La6LuScO2 (Fm-3m) by PBEsol -> lowest zone-centre optic mode frequency (negative when imaginary) 48.46 cm-1
RbCrF6 (R-3), -2.4% (0001) biaxial strain by mBJ -> magnetic moment 0.12 μB/atom
K4Ba4AsP3 (P-43m) by r²SCAN -> average high-frequency dielectric constant 5.461, n_∞ (orientational average) 2.337, birefringence n_∥ − n_⊥ relative to the optic axis 0.000
TaGe2 (P6_222), under 15 GPa pressure by r²SCAN -> lowest zone-centre optic mode frequency (negative when imaginary) 80.00 cm-1
InAl2PAs2 (P3m1), under uniaxial strain of +2% in the [0001] direction by PBEsol (remark: without LO-TO splitting) -> highest Γ-point phonon frequency 402 cm-1
In5GaAs2Sb4 (C2) by r²SCAN -> unit-cell parameter a 14.20 Å, lattice parameter b 6.326 Å, cell length c 8.951 Å, D_calc 5.576 g/cm^3, average nearest-neighbor distance 2.657 Å, conventional-cell β 108.4 degrees
Mg3Ir2RhAl3 (P-62m) by PET-OMAD-S (machine-learned potential) -> bulk modulus B 127 GPa
SrCdWMoO8 (I-4) by r²SCAN -> heat of formation -2.40 eV atom⁻¹
BaSnTeO6 (P-6c2) by r²SCAN -> lowest zone-centre optic mode frequency (negative when imaginary) 51.05 cm-1, average high-frequency dielectric constant 3.233, n_∞ (orientational average) 1.798, birefringence n_∥ − n_⊥ relative to the optic axis -0.123
Ta2Se (P4/nmm), +2% (001) biaxial strain by HSE06+D3(BJ) -> calculated electronic band gap 0.00 eV [observed: unstrained Ta2Se (P4/nmm): band gap = 0 eV (a metal, no gap)]
greenockite (CdS), under uniaxial strain of -2% in the [0001] direction by r²SCAN (remark: without LO-TO splitting) -> highest Γ-point phonon frequency 298 cm-1 [observed: CdS (F-43m): highest zone-centre phonon = 246 cm⁻¹ (film, 4.1 nm, 100 K, in situ resonant Raman)]
wurtzite SiGe (P63mc) by AM05 -> lowest zone-centre optic mode frequency (negative when imaginary) 68.54 cm-1